formula, space group, case, functional, remark, result, expt.
AsC2Hf4Sn, "P-6m2, No. 187", -, MACE-MPA-0 (machine-learned potential), -, incompressibility 161 GPa, -
C5CuN6OOs, "I4mm, No. 107", -, DD-RSH-CAM, -, theoretical energy gap 5.5 eV, -
Heusler Fe2MnSi, -, "+2% biaxial strain in the (001) plane, other dimensions held", GGA-PBEsol, -, mean NN distance 2.423 Å; shortest Mn nearest-neighbour distance 2.423 Å; distance from manganese to the furthest atom in its first coordination sphere 2.423 Å, -
BPRu2Sc, "Cmcm, No. 63", -, r²SCAN, -, Debye temperature derived from elastic moduli 431.6 K, -
CoNi3Ru4, "Imm2, No. 44", at 20 GPa, BEEF-vdW, -, magnetization M 0.1 μ_B/atom, -
Cd4HgS4Te, Cm, -0.8% biaxial strain in the (001) plane, SevenNet-0+D3(BJ) (machine-learned potential), -, volume 27 Å³ per atom, -
CsCN, Cc, at 0.5 GPa, PET-OMAD-S (machine-learned potential), -, volume 29 Å³ per atom, -
AuGa3Zr2, "R-3m, No. 166", -1.2% biaxial strain in the (11-20) plane, r²SCAN, -, perpendicular strain ε⊥ along the (11-20) normal 0.875 %, -
Al5Mn2Sc, "I4/mmm, No. 139", -, SOGGA11, -, D(E) averaged from about 0.4 eV below to about 0.4 eV above EF 0.472 states/eV per atom; largest single-site spin moment (m_max) 2.091 Bohr magnetons, -
Ba2BiTaO6, C2/m, -3% biaxial strain in the (010) plane, r²SCAN, -, theoretical energy gap 2.7 eV, "Ba2BiTaO6 (R-3): band gap 3.2 eV (film, 40 nm, optical absorption)"
brownmillerite Ba2In2O5, -, -, MACE-MPA-0 (machine-learned potential), -, volume 18 Å³ per atom, volume 16.97 Å³/atom (diffraction)
Ti2Ir, I4/mcm, on the lattice of Zr2Ir, r²SCAN, -, mean NN distance 2.771 Å; average Ti-site bond length (15 nearest neighbors) 3.293 Å, -
FePd8, I4/mmm, -, EAM (force field), -, lowest optical phonon frequency at Γ (imaginary shown as negative) 105.0 cm-1, -
BiMoN3, Ama2, +2% uniaxial strain along [100], GGA-PBEsol, -, electron effective mass m* 0.36 m₀, -
HAlSeO5, C2/c, on the lattice of HAlSO5, r²SCAN, -, theoretical minimum direct energy gap 4.090 eV, -
Mg6MnAs2, P3, -, r²SCAN, doubtful, configurational energy relative to the ordered P-62m structure containing 50% unlike pairs 39.15 meV atom⁻¹, -